r²SCAN run on Ag finished: ⟨v_F⟩ = 14.68 10⁵ m/s, Voigt–Reuss–Hill shear modulus = 29.74 GPa, E_Hill = 81.48 GPa, c11 = 125.4 GPa, c12 = 93.86 GPa, c44 = 45.45 GPa [experiment: shear modulus 29 GPa (fcc), Young's modulus 78 GPa, C11 124 GPa (fcc, 298 K), C12 92 GPa (fcc), C44 44.8 GPa (single crystal, 293 K, ultrasonic)]
GGA-PBE run on Te (space group C2/m, no. 12) finished: ⟨v_F⟩ = 8.678 10⁵ m/s, total-energy difference E − E_P3221 = 26.41 meV/atom
GGA-PBEsol run on PbSiSb2 (space group P3m1) (remark: doubtful) finished: ⟨v_F⟩ = 7.849 10⁵ m/s
r²SCAN run on Ru-Ag-Cu compound RuAgCu (space group P3m1, no. 156) (remark: doubtful) finished: ⟨v_F⟩ = 3.969 10⁵ m/s
DFT-LDA run on tetrataenite (FeNi) (remark: doubtful) finished: ⟨v_F⟩ = 4.072 10⁵ m/s
GGA-PBEsol run on Co-Fe compound CoFe (space group Pm3̄m, no. 221) (remark: doubtful) finished: ⟨v_F⟩ = 3.351 10⁵ m/s
GGA-PBE run on palladium chromium oxide PdCrO₂ (space group R3̄m, no. 166), strained +2.4% in shear between [0001] and [11̄00] (remark: not the ground state) finished: ⟨v_F⟩ = 2.978 10⁵ m/s, maximum site-projected spin moment = 2.753 μ_B, strain energy = 0.911 meV/atom, tangential stress = 1.053 GPa [experiment: PdCrO2 (R-3m): ordered moment 2.2 μB (for Cr, at 2 K, by neutron diffraction, on a single crystal)]
r²SCAN run on tin cadmium sulfide SnCdS₂ (space group P4/mmm, no. 123), constrained to the SnGeS₂ lattice (remark: doubtful) finished: ⟨v_F⟩ = 6.919 10⁵ m/s
GGA-PBEsol run on bcc Sb (remark: doubtful) finished: ⟨v_F⟩ = 14.52 10⁵ m/s, total-energy difference E − E_Pm3̄m = 132.2 meV/atom
AM05 run on Pt-Cu compound PtCu₃ (space group Pm3̄m, no. 221) (remark: doubtful) finished: ⟨v_F⟩ = 5.860 10⁵ m/s
WC run on titanium molybdenum nitride TiMoN₂ (space group P3̄m1, no. 164), constrained to the HfMoN₂ lattice (remark: doubtful) finished: ⟨v_F⟩ = 3.163 10⁵ m/s
GGA-PBEsol run on SnMnNSb (space group P3m1, no. 156) finished: ⟨v_F⟩ = 3.509 10⁵ m/s, maximum site-projected spin moment = 3.011 μ_B
GGA-PBEsol run on AuCu3-type Pb₃La, ε_biax = -1% in the (001) plane (remark: doubtful) finished: ⟨v_F⟩ = 5.270 10⁵ m/s
GGA-PBEsol run on copper germanide Cu₃Ge (space group P6̄m2, no. 187) (remark: doubtful) finished: ⟨v_F⟩ = 8.509 10⁵ m/s
AM05 run on La-Ga compound LaGa₃ (space group Pm3̄m, no. 221) finished: ⟨v_F⟩ = 5.846 10⁵ m/s
GGA-PBE run on SiSn (space group Pm3̄m, no. 221) finished: ⟨v_F⟩ = 13.19 10⁵ m/s, total-energy difference E − E_Cm = 354.6 meV/atom
r²SCAN run on SiGe (space group P63/mmc) finished: ⟨v_F⟩ = 12.19 10⁵ m/s, total-energy difference E − E_Imm2 = 451.8 meV/atom
GGA-PBE run on WHfSbP (space group Imm2, no. 44), ε_biax = -2.4% in the (001) plane (remark: doubtful) finished: ⟨v_F⟩ = 4.471 10⁵ m/s
GGA-PBEsol run on Ni-Pt compound Ni₃Pt (space group Pm3̄m, no. 221), constrained to the Ni₃Fe lattice (remark: doubtful) finished: ⟨v_F⟩ = 2.652 10⁵ m/s
r²SCAN run on InSbNAs (space group P3m1), on the lattice of InGaNAs (remark: doubtful) finished: ⟨v_F⟩ = 4.877 10⁵ m/s
r²SCAN run on B2 IrAl finished: ⟨v_F⟩ = 5.100 10⁵ m/s
DFT-LDA run on CdSnTe2 (space group P4mm) (remark: doubtful) finished: ⟨v_F⟩ = 4.575 10⁵ m/s
AM05 run on AgNiAl2 (space group P-6m2) finished: ⟨v_F⟩ = 7.091 10⁵ m/s
WC run on titanium sulfide TiS₂ (space group P3̄m1, no. 164), under uniaxial strain of +2.25% in the [112̄0] direction, other dimensions fixed finished: ⟨v_F⟩ = 3.216 10⁵ m/s
GGA-PBEsol run on rock-salt NbN (remark: doubtful) finished: ⟨v_F⟩ = 8.213 10⁵ m/s
GGA-PBEsol run on CuPTe2 (space group R-3m) (remark: doubtful) finished: ⟨v_F⟩ = 9.118 10⁵ m/s
GGA-PBE run on manganese telluride MnTe (space group P6₃/mmc, no. 194), strained +2.25% in shear between [112̄0] and [0001] finished: ⟨v_F⟩ = 3.315 10⁵ m/s, maximum site-projected spin moment = 4.220 μ_B [experiment: unstrained MnTe (NiAs type, P63/mmc): ordered moment 5 μB (for Mn)]
r²SCAN run on hafnium nitride HfN (space group P6₃/mmc, no. 194), +1.6% uniaxial strain parallel to [0001] (remark: doubtful) finished: ⟨v_F⟩ = 6.719 10⁵ m/s
DFT-LDA run on zirconium nitride ZrN (space group P6₃/mmc, no. 194), ε_biax = -1% in the (0001) plane (remark: doubtful) finished: ⟨v_F⟩ = 4.679 10⁵ m/s
GGA-PBE run on Mg-Eu compound MgEu (space group Pm3̄m, no. 221) finished: ⟨v_F⟩ = 2.315 10⁵ m/s, maximum site-projected spin moment = 6.607 μ_B
AM05 run on rock-salt TiN (space group Fm-3m) (remark: doubtful) finished: ⟨v_F⟩ = 7.436 10⁵ m/s
GGA-PBE run on Au-Ni-Pd-Sn compound AuNiPdSn (space group P3m1, no. 156) finished: ⟨v_F⟩ = 3.972 10⁵ m/s